Computed values

Calculations on MgZn6O7 in Imm2 (+1% biaxial strain in the (001) plane) with MACE-MPA-0 (machine-learned potential) yield an atomic volume of 12 Å^3/atom.
In experiments on Lu (P63/mmc), the volume is 29.50 Å³/atom (diffraction). With PET-OMat-S (machine-learned potential), we obtain for hexagonal close-packed Lu an atomic volume of 30 Å^3/atom.
Calculations on AlB5N5P in Cm with GFN1-xTB (tight binding) yield an atomic volume of 12 Å^3/atom.
Calculations on W4S3Se5 in P3m1 (+2% (0001) biaxial strain) with GFN1-xTB (tight binding) yield an atomic volume of 19 Å^3/atom.
In experiments on unstrained MoP (P-6m2), the volume is 14.35 Å³/atom (diffraction). With r2SCAN meta-GGA, we obtain for MoP in P63/mmc (+3% biaxial strain in the (0001) plane) an atomic volume of 15 Å^3/atom.
With CHGNet 0.3.0 (machine-learned potential), we obtain for tungsten titanium oxide (WTiO4) in Cmmm (uniaxially strained by +1.6% along [010]) (remark: doubtful: it relaxed to a cell whose proportions differ from the given one's by over 8%) an atomic volume of 12 Å^3/atom.
Calculations on double perovskite TaAlSr2O6 in Fm-3m with AM05 yield an atomic volume of 12 Å^3/atom.
In the lab, unstrained C (P63/mmc) shows a volume of 5.56 Å³/atom (diffraction). With rSCAN, we obtain for hexagonal diamond (C) (+1% (0001) biaxial strain) an atomic volume of 6 Å^3/atom.
With r2SCAN meta-GGA, we obtain for the Hf-Ta-Mo compound HfTaMo2 in P4/mmm an atomic volume of 17 Å^3/atom.
Calculations on cadmium mercury zinc sulfide (CdHg2Zn2S5) in Imm2 with revTPSS yield an atomic volume of 23 Å^3/atom.
In the lab, AuMg (Pm-3m) shows a volume of 17.31 Å³/atom (diffraction). Calculations on CsCl-type AuMg with PET-OMAD-S (machine-learned potential) yield an atomic volume of 17 Å^3/atom.
With DFT (PBE), we obtain for PdNi3Ge2Si2 in Pm (-1.5% biaxial strain in the (010) plane) an atomic volume of 14 Å^3/atom.
Calculations on GeSb2S4 in R-3m with optB88-vdW yield an atomic volume of 23 Å^3/atom.
Calculations on Sn4GeSi3 in Pm (uniaxially strained by -2% along [010]) with PET-OMAD-S (machine-learned potential) yield an atomic volume of 27 Å^3/atom.
Calculations on barium tin sulfide (BaSnS3) in P63/mmc with DFT-LDA yield an atomic volume of 25 Å^3/atom.
Calculations on La2NiTiO6 in P4/mmm (at 6 GPa) with PET-OMat-S (machine-learned potential) yield an atomic volume of 12 Å^3/atom.
Calculations on the Mn-Cu compound MnCu2 in Pnma (uniaxially strained by +1.5% along [100]) with DFT (PBE) yield an atomic volume of 13 Å^3/atom.
Calculations on Sn3CGe2 in I-4m2 (uniaxially strained by +4.5% along [110]) with DFT (PBEsol) yield an atomic volume of 24 Å^3/atom.
With CHGNet 0.3.0+D3(BJ) (machine-learned potential), we obtain for H2Sb2HfO6 in P-3m1 (remark: doubtful: it relaxed to a cell whose proportions differ from the given one's by over 8%) an atomic volume of 14 Å^3/atom.
Experiment gives Sn (I4/mmm) a volume of 29.51 Å³/atom (diffraction). Calculations on body-centered tetragonal Sn in I4/mmm (optimized from an Immm cell) with DFT (PBE) yield an atomic volume of 28 Å^3/atom.
With PET-OMat-S (machine-learned potential), we obtain for Cr3Na3GeO8 in P2/m (uniaxially strained by +2% along [010]) an atomic volume of 12 Å^3/atom.
Measurements on Y2O3 (Ia-3) find a volume of 14.81 Å³/atom (diffraction). Calculations on C-type Y2O3 with PET-OMAD-S (machine-learned potential) yield an atomic volume of 15 Å^3/atom.
Calculations on TaNbW2S8 in Pm with PET-OMAD-S (machine-learned potential) yield an atomic volume of 18 Å^3/atom.
Calculations on AlCuC2O6 in R-3 (+0.75% (0001) biaxial strain) with MACE-MPA-0 (machine-learned potential) yield an atomic volume of 10 Å^3/atom.